PET-OMat-S+D3(BJ) (machine-learned potential) predicts that AlIn3N4 (P-43m) has a G_Hill of 69.29 GPa, an aggregate Young's modulus Y (VRH) of 178.8 GPa, an excess enthalpy over a mechanical mixture of F-43m AlN and F-43m InN of 35.20 meV atom⁻¹, a Voigt-Reuss-Hill Poisson ratio ν_VRH of 0.290, an empirically predicted hardness HV of 10.46 GPa and a polycrystalline longitudinal sound velocity of 6.129 km/s.
GFN1-xTB (tight binding) predicts that the neutral sulfur self-interstitial in NbSSe (P-6m2) (supercell of 36 atoms) has a density of electronic states g(E) within roughly 0.4 eV on either side of the Fermi level of 0.906 states/eV per atom.
DFT (PBE) gives substitutional iron on the cobalt site (site 2 of 2) in Co3NiSi8 (Pmmm) (on 1 of 6 sublattice sites) (remark: doubtful: it includes the strain energy of another functional's geometry) a substitutional energy of 0.55 eV.
DFT (LDA) predicts that InN3ScY (Pmmm) (remark: doubtful: it includes the strain energy of another functional's geometry) has an enthalpy of formation of -1.41 eV atom⁻¹.
DFT (r2SCAN) predicts that CsF2K(1 1 0) surface (P4/mmm) (thickness t = 11.4 Å) has a mean nearest-neighbour distance of 2.739 Å, a slab thickness d between the centres of the outermost atoms of 9.062 Å and a shortest interatomic distance d_min of 2.570 Å.
DFT (PBEsol) gives Ge2SnTe3 (Cm) an a-axis lattice constant of 14.14 Å, a lattice parameter b of 4.247 Å, a c lattice constant of 6.082 Å, a calculated density of 6.468 g/cm^3, a mean nearest-neighbour distance of 2.871 Å and a β (conventional cell) of 114.6 deg.
DFT (r2SCAN) predicts that substitutional hafnium on the zirconium site in AsCuSiZr (P4/nmm) (25% Hf doping) has a density of electronic states g(E) within roughly 0.4 eV on either side of the Fermi level of 0.180 states/eV per atom.
DFT (PBEsol) gives NiAs-type zirconium monotelluride(11-20) surface (thickness t = 5.5 Å) a workfunction of 3.73 eV.
DFT (PBEsol) predicts that GeHfN8Si3Zr (Pm) (remark: doubtful: the cell and its end members may not have kept one structure) has an excess enthalpy over a mechanical mixture of Pm HfGe2Si3N8 and Pm HfZr2Si3N8 of 12.62 meV atom⁻¹.
HSE06@PBE predicts that a (110)-cut slab of indium monoantimonide (InSb) (roughly 12 Å in thickness, outermost Sb sites occupied by As) has an EA of 4.01 eV.
DFT (PBEsol) gives orthorhombic iridium monosilicide(0 0 1) surface (thickness t = 12.6 Å) a surface energy γ of 2.50 J m-2.
DFT (LDA) gives a neutral N vacancy (site 2 of 8) in SiGe5N8 (Cc) (28-atom cell) (remark: doubtful) a total spin magnetic moment of the cell of 0.500 Bohr magnetons and a largest atomic spin magnetic moment of 0.179 Bohr magnetons.
PET-OMat-S (machine-learned potential) predicts that AlIn3Pt2 (Cmmm) (remark: without LO-TO splitting) has a top zone-centre optical mode of 252 cm^-1.
PBE+D3(BJ) gives gray arsenic (R-3m) a G_Hill of 45.28 GPa, an aggregate Young's modulus Y (VRH) of 108.0 GPa, a C11 of 161.2 GPa, a C12 of 35.12 GPa, a C13 of 30.49 GPa and a C33 of 64.27 GPa. Measurements on it find a Young's modulus of 39 GPa, a C11 of 130 GPa (trigonal, single crystal, 298 K), a C12 of 19.7 GPa (α-As), a C13 of 64.3 GPa (trigonal, single crystal, 298 K) and a C33 of 59.1 GPa (α-As).
optB88-vdW predicts that FeGa7Se8 (P3m1) (near configuration) (remark: doubtful: it includes the strain energy of another functional's geometry) has an E_int of the pair (< 0 for attraction) of -0.140 eV.
DFT (PBEsol) predicts that substitutional zirconium on the niobium site (site 3 of 3) in CNNbTa (Pm) (on 1 of 6 sublattice sites) has an a-axis lattice constant of 4.424 Å, a lattice parameter b of 4.438 Å, a c lattice constant of 6.987 Å, an average distance from the impurity site to the 6 nearest atoms of 2.242 Å and a change in cell volume per atom of 0.939 %.
DFT (LDA) predicts that I substituting for Se in Tl3VSe4 (I-43m) (1 in 16) has a total spin magnetic moment of the cell of 1 Bohr magnetons and a largest atomic spin magnetic moment of 0.993 Bohr magnetons.
DFT (r2SCAN) gives an isolated sheet of S3SeVW a density of electronic states g(E) within roughly 0.4 eV on either side of the Fermi level of 0.412 states/eV per atom and a mixing energy relative to isostructural WVS4 and WVSe4 sheets of 3.751 meV atom⁻¹.
r²SCAN+D4 predicts that ClIn4La3 (I4/mcm) (remark: doubtful: it includes the strain energy of another functional's geometry) has an enthalpy of formation of -1.09 eV atom⁻¹.
HSE03 gives Si substituting for Al in InAlP2 (P3m1) (1 in 9) a theoretical largest gap near EF of 1.295 eV, a theoretical energy gap between occupied and unoccupied states of 0.245 eV and a largest atomic spin magnetic moment of 0.130 Bohr magnetons. Measurements on Al0.5In0.5P (alloy, F-43m) find a smallest direct gap of 2.69 eV (film, 5 K).
MACE-MPA-0 (machine-learned potential) gives a neutral interstitial lithium atom in anatase-type tin(IV) oxide (I41/amd) (30-atom host supercell, O-rich regime) a formation enthalpy of -1.43 eV.
HSE06@PBE predicts that a neutral indium-on-gallium antisite in GaInO3 (R3c) (supercell of 40 atoms) has a theoretical largest gap near EF of 3.341 eV and a theoretical energy gap between occupied and unoccupied states of 3.341 eV. Experimentally, undoped GaInO3 (β-Ga2O3 type, C2/m) has a band gap of 3.3 eV (approximate).
DFT (PBE) gives substitutional tantalum on the niobium site in a sheet of niobium(IV) telluride (NbTe2) (on 1 of 12 sublattice sites) a theoretical energy gap between occupied and unoccupied states of 0.000 eV.
PBE+D3(BJ) gives substitutional nitrogen on the sulfur site in CdI2-type hafnium(IV) sulfide (on 1 of 18 sublattice sites) a substitutional energy of 1.67 eV.